## tetragonal Lu$_{2}$GeMoO$_{8}$ (I-4, tetragonal)
HSE06 results
average volume per atom: 11.5 Å^3/atom

## Mg3Zn4Se7 (R3)
r2SCAN+rVV10 results
average volume per atom: 23.9 Å^3/atom

## MgTe (R3m)
PET-OMAD-S (machine-learned potential) results
average volume per atom: 33.3 Å^3/atom
observed: MgTe (P63mc): volume = 33.00 Å³/atom (diffraction)

## tetragonal BaCa$_{2}$LaNi (P4/mmm, tetragonal)
r²SCAN results
average volume per atom: 37.3 Å^3/atom

## KNCO (R3m)
r²SCAN results
average volume per atom: 19.7 Å^3/atom

## trigonal Pt$_{3}$TeS$_{3}$Se$_{2}$ (P3m1, trigonal)
r2SCAN+rVV10+SOC results
average volume per atom: 20.3 Å^3/atom

## InAl4Sb5 (I-4)
r²SCAN results
average volume per atom: 30.5 Å^3/atom

## Hg3Mg3S5Te (P3m1)
r²SCAN results
average volume per atom: 25.7 Å^3/atom